DFT results

1. 10H-SiC (P3m1), -1% [0001] uniaxial strain: GGA-PBEsol average volume per atom 10 A^3/atom; vs experimental value: unstrained SiC (P3m1): volume 10.34 Å³/atom (diffraction)
2. 1T-SnSe2: LDA (remark: without LO-TO splitting) highest Γ-point phonon frequency 243 1/cm
3. Fe7 Ni1 (Im-3m): GGA-PBE (remark: doubtful) average DOS within approximately ±0.2 eV of the Fermi level 0.983 states/eV per atom
4. O10 Sb1 Ta3 (Pm), +0.75% [010] uniaxial strain: GGA-PBE (remark: doubtful) m_h* (harmonic average over directions) 2.194 m0
5. AgCu (P4/mmm), -1.5% uniaxial strain along [001]: GGA-PBEsol (remark: doubtful: the k-mesh, or the interpolation on it, may be too coarse) ΔE vs. the undeformed cell 1.128 meV atom⁻¹, uniaxial tensile stress (negative in compression) -1.014 GPa
6. Al1 Ga2 In3 Sb6 (P3m1): GGA-PBE formation energy -0.1 eV/atom
7. ordered SnS0.5Se0.5, 2D sheet: GGA-PBE E_vac − E_CBM 3.2 eV
8. Fe4 Pd1 (I4/mmm): PET-OMat-S (machine-learned potential) average volume per atom 13 A^3/atom
9. Se (Pbam): LDA average DOS within approximately ±0.2 eV of the Fermi level 0.490 states/eV per atom, G_VRH 19.30 GPa, polycrystalline Young's modulus (Hill) 52.63 GPa; vs experimental value: Se (amorphous): shear modulus 3.7 GPa, Young's modulus 10.3 GPa (293 K)
10. Ga6 Gd1 Na1 (P4/mmm), -3% (110) biaxial strain: CHGNet 0.3.0 (machine-learned potential) average volume per atom 19 A^3/atom
11. CsCl-type BeCo: r²SCAN average DOS within approximately ±0.2 eV of the Fermi level 0.861 states/eV per atom, average Fermi velocity 3.562 10⁵ m/s, spin polarization near E_F -74.91 %, largest on-site spin moment 0.752 μB
12. LiTmNi (P-62m): GGA-PBE (remark: 4f levels left out) calculated E_CBM − E_VBM over the mesh k-points only (may exceed the true E_g, taken as 0 if below 0.1 eV) 0.00 eV
13. Mn3 S2 Se1 (I-4m2), NSP calculation: LAK calculated VBM–CBM gap 0.0 eV
14. S3 W1 (Pm-3m), +1.2% (111) biaxial strain: GFN1-xTB (tight binding) ΔE vs. the undeformed cell 2.813 meV atom⁻¹, average in-plane normal stress (+ tensile, − compressive) 1.434 GPa
15. AlWN2 (R-3m): GGA-PBE average DOS within approximately ±0.2 eV of the Fermi level 0.248 states/eV per atom, average Fermi velocity 6.874 10⁵ m/s
16. Mn2 S7 Y2 (Fd-3m), NSP calculation: r²SCAN calculated VBM–CBM gap 0.0 eV
17. Ca1 O6 Pb1 Ti1 Zr1 (Aem2): LDA+U (remark: doubtful) electron effective mass m* 0.81 m0
18. Pd2Ge (Pnma), on the lattice of Ni2Ge: LDA average DOS within approximately ±0.4 eV of the Fermi level 0.267 states/eV per atom
19. In1 Na1 O1 (P4/mmm): GGA-PBEsol calculated VBM–CBM gap 0.0 eV
20. Ag1 Au2 Sn1 (P-6m2): PET-OMat-S (machine-learned potential) average volume per atom 22 A^3/atom
21. G-phase Zr6Co7Al16, +0.5% [001] uniaxial strain: GGA-PBEsol volumetric mass density 5.446 g/cm³, mean NN distance 2.512 Å, shortest Zr nearest-neighbour distance 2.805 Å, largest Zr–ligand distance in the first coordination shell 3.313 Å, mean lateral strain ε_lat -0.345 %
22. beta-quartz SiO2: GGA-PBE average volume per atom 14 A^3/atom; vs experimental value: volume 13.23 Å³/atom (diffraction)
23. C2 Mn6 Pt1 Ru1 (P4/mmm): SevenNet-l3i5 (machine-learned potential) average volume per atom 12 A^3/atom
24. Cl1 In2 N1 (Pmn21): rev-vdW-DF2 a 3.336 Å, unit cell dimension b 10.40 Å, unit-cell edge length c 5.026 Å, volumetric mass density 5.315 g/cm³, mean NN distance 2.374 Å